First-principles data

Formula & Space group & System & Theory & Remark & Result & experiment \\
\hline
B11 TiAu & P4/nmm & - & MACE-MPA-0 (machine-learned potential) & - & cell volume per atom 16.8 Å³ per atom & TiAu (Pm-3m): volume = 17.23 Å³/atom (diffraction) \\
Li2RuIrNi2Ga2 & P-4m2 & m/n superlattice, m = 1, n = 1 & HSE06 & doubtful: it includes the strain energy of another functional's geometry & formation enthalpy -0.33 eV per atom & - \\
delafossite AgAlO2 & R-3m & - & MACE-MPA-0 (machine-learned potential) & - & cell volume per atom 11.5 Å³ per atom & AgAlO2 (P63/mmc): volume = 11.09 Å³/atom (diffraction) \\
MoW & P4/mmm & m/n superlattice, m = 3, n = 3 & r2SCAN & - & incompressibility 295 GPa & - \\
HgCN2 & R-3m & - & PBEsol & - & elastic stiffness c11 94.25 GPa; elastic stiffness c12 72.15 GPa; elastic stiffness c13 76.51 GPa; elastic stiffness c33 208.6 GPa; elastic stiffness c44 7.58 GPa; highest zone-center phonon frequency of the computed cell 1940 cm⁻¹ & - \\
LaNiSiN & P4/nmm & - & r2SCAN & - & formation enthalpy -1.20 eV per atom & - \\
AgCu2InBi2 & P-4m2 & - & PET-OMat-S (machine-learned potential) & - & Voigt–Reuss–Hill shear modulus 17.44 GPa; Young's modulus E in the Hill approximation 47.62 GPa; elastic stiffness c11 80.33 GPa; elastic stiffness c12 50.47 GPa; elastic stiffness c13 45.35 GPa; elastic stiffness c33 85.72 GPa & - \\
WFeCo4 & F-43m & - & PET-OMat-S (machine-learned potential) & - & Voigt–Reuss–Hill shear modulus 89.57 GPa; Young's modulus E in the Hill approximation 232.4 GPa; elastic stiffness c11 298.3 GPa; elastic stiffness c12 137.3 GPa; elastic stiffness c44 96.19 GPa; highest zone-center phonon frequency of the computed cell 410.9 cm⁻¹ & - \\
Sn2Bi2Te3Se3 & Pm & m/n superlattice, m = 1, n = 1 & HSE06 & - & calculated energy band gap 0.00 eV & - \\
YNiPtB2C & Cmme & m/n superlattice, m = 1, n = 1 & r2SCAN+rVV10 & - & formation enthalpy -0.66 eV per atom & - \\
Ir2SnPb & P-6m2 & - & vdW-DF-cx & doubtful: it includes the strain energy of another functional's geometry & formation enthalpy 0.19 eV per atom & - \\
HfIr & P4/mmm & - & SevenNet-l3i5 (machine-learned potential) & - & cell volume per atom 17.6 Å³ per atom & - \\
InGaSe2 & - & sheet, two layers, parallel, Se over Ga & HSE06+D3(BJ) & doubtful & VBM depth below vacuum 5.84 eV & - \\
Ni6CuAu & P2/m & m/n superlattice, m = 1, n = 1 & r2SCAN & - & magnetic moment per atom 0.47 Bohr magnetons per atom & - \\
HfZrNi4Si4 & Cmmm & m/n superlattice, m = 1, n = 1 & optPBE-vdW & - & cell volume per atom 13.9 Å³ per atom & - \\
SnGeS4 & P222_1 & m/n superlattice, m = 2, n = 2 & PBEsol & - & static dielectric constant ε0 9.8 & - \\